First-principles data

GGA-PBEsol run on ordered Cd0.25Zn0.75O (space group P3m1, No. 156), +4.5% uniaxial strain along [0001] finished: average volume per atom = 12.9 Å³/atom
GGA-PBE run on ordered Ta0.4Nb0.6C (space group R-3m, No. 166), -0.5% biaxial strain in the (0001) plane finished: a = 3.152 Å, unit cell dimension c = 38.95 Å, mass density = 10.42 g/cm3, average nearest-neighbor distance = 2.229 Å, minimum first-shell coordination distance d_min of Nb = 2.232 Å, largest Nb–ligand distance in the first coordination shell = 2.249 Å
GGA-PBE run on Pb2ZrSnO6 (space group P4/mmm, No. 123), on the lattice of Ba2ZrSnO6 finished: calculated smallest valence-to-conduction band gap at the same k-point = 1.795 eV
rSCAN run on KTaO3 (potassium tantalum oxide) (space group Pm-3m, No. 221), +2% biaxial strain in the (001) plane finished: average volume per atom = 13.1 Å³/atom; vs lab value: unstrained KTaO3 (Pm-3m): volume = 12.69 Å³/atom (298 K, diffraction)
GFN1-xTB (tight binding) run on In5AlN6 (space group P-4m2, No. 115), +0.75% biaxial strain in the (001) plane finished: average volume per atom = 16.5 Å³/atom
GGA-PBE run on WSSe, sheet, +3.2% biaxial strain in its plane finished: average nearest-neighbor distance = 2.489 Å, vertical distance between the top and bottom atoms = 3.181 Å, minimum first-shell coordination distance d_min of Se = 2.563 Å, largest Se–ligand distance in the first coordination shell = 2.563 Å
GGA-PBEsol run on Pb2CdSe3 (space group P-3m1, No. 164) finished: average volume per atom = 26.2 Å³/atom
PET-OMAD-S (machine-learned potential) run on K2Zn3P2Br2 (space group Ima2, No. 46) (remark: doubtful) finished: average volume per atom = 26.2 Å³/atom
GGA-PBEsol run on Au2S3 (digold trisulfide) (space group Fdd2, No. 43) (remark: doubtful: the gap is so narrow that the bands may be crossed or inverted) finished: calculated smallest valence-to-conduction band gap at the same k-point = 0.104 eV
LDA run on Nb2W2Se7Te (space group Cm, No. 8), +3% biaxial strain in the (100) plane finished: calculated band gap E_g = 0.00 eV
GGA-PBE run on YRu3SnSi (space group P-6m2, No. 187), +2.4% biaxial strain in the (0001) plane finished: DOS near E_F (about ±0.2 eV) = 1.012 states/eV per atom, spin polarisation near the Fermi level = -15.20 %, largest local magnetic moment (spin contribution) = 0.175 μ_B, strain energy per atom = 13.60 meV atom⁻¹, mean in-plane stress σ_∥ (positive = tensile) = 4.648 GPa
MACE-MPA-0 (machine-learned potential) run on LaLuO3 (space group P3m1), -0.8% biaxial strain in the (0001) plane finished: average volume per atom = 14.6 Å³/atom
GGA-PBE run on ScIn2GaN4 (space group P3m1, No. 156), +1.2% biaxial strain in the (0001) plane finished: m_e* = 0.14 m_e
r²SCAN run on Ru6GaSn (space group P-6m2, No. 187) (remark: doubtful: it includes the strain energy of another functional's geometry) finished: formation energy per atom = 0.14 eV atom⁻¹
GGA-PBEsol run on ScYAl2N4 (space group Pm, No. 6) finished: formation energy per atom = -1.43 eV atom⁻¹
r²SCAN+D3(BJ) run on Zn3S2Te (space group I-4m2, No. 119) finished: G_VRH = 31.12 GPa, Young's modulus (Voigt–Reuss–Hill average) = 81.17 GPa, second-order elastic constant C11 = 122.2 GPa, second-order elastic constant C12 = 31.95 GPa, second-order elastic constant C13 = 55.91 GPa
GW (G0W0@LDA) run on zinc blende gallium(III) nitride finished: calculated band gap E_g = 3.07 eV; vs lab value: band gap = 3.3 eV (zincblende, extrapolated to 0 K)
GGA-PBEsol run on Li2FeO3 (space group C2/m, No. 12) finished: average volume per atom = 8.0 Å³/atom
HSE06@PBE run on ordered Cd0.75Zn0.25Br2, sheet, on the lattice of Cd3ZnCl8 finished: calculated band gap E_g = 4.66 eV
PET-OMat-S (machine-learned potential) run on MnZnS2 (space group Cm, No. 8), +1.5% biaxial strain in the (010) plane finished: average volume per atom = 21.5 Å³/atom
SevenNet-0 (machine-learned potential) run on SiO2 (space group I41/amd), +1.5% biaxial strain in the (100) plane finished: strain energy per atom = 4.683 meV atom⁻¹, mean in-plane stress σ_∥ (positive = tensile) = 5.462 GPa
GGA-PBEsol run on MnFeAsCl (space group P3m1, No. 156), at 4 GPa finished: magnetization M = 1.22 μB per atom
LAK run on Ag3CuAl8 (space group C222, No. 21) (remark: doubtful) finished: DOS near E_F (about ±0.4 eV) = 0.287 states/eV per atom
GGA-PBEsol run on SnSiO3 (space group Amm2, No. 38) finished: orientationally averaged effective hole mass (harmonic average) = 1.071 m_e
PET-MAD-S 1.6 (machine-learned potential) run on Ta3Mo5 (space group Pmmm, No. 47), -1.5% biaxial strain in the (010) plane finished: average volume per atom = 16.2 Å³/atom
r²SCAN run on LiNbO3-type InFeO3 (space group R3c, No. 161) (remark: not the ground state) finished: largest local magnetic moment (spin contribution) = 4.143 μ_B
LDA run on MoSeTe (space group P-6m2, No. 187), -4.5% biaxial strain in the (0001) plane, other dimensions held (remark: doubtful: the gap is so narrow that the bands may be crossed or inverted) finished: calculated smallest valence-to-conduction band gap at the same k-point = 0.727 eV
r²SCAN run on CsAsF6 (cesium hexafluoroarsenate) (space group R-3, No. 148) finished: average volume per atom = 17.0 Å³/atom
SevenNet-l3i5 (machine-learned potential) run on SrSnTi2O6 (space group P4/mmm) finished: formation energy per atom = -2.66 eV atom⁻¹
GGA-PBEsol run on ZrNi4Zn (space group F-43m), +1.6% uniaxial strain along [001] finished: DOS near E_F (about ±0.2 eV) = 0.621 states/eV per atom, strain energy per atom = 1.519 meV atom⁻¹, tension-positive uniaxial stress = 2.647 GPa
GGA-PBE run on HfTiV2Si4 (space group Pmmm, No. 47) (remark: doubtful: it includes the strain energy of another functional's geometry) finished: formation energy per atom = -0.36 eV atom⁻¹
GGA-PBE run on Fe3Ga2C (space group P4_132, No. 213) finished: average volume per atom = 10.9 Å³/atom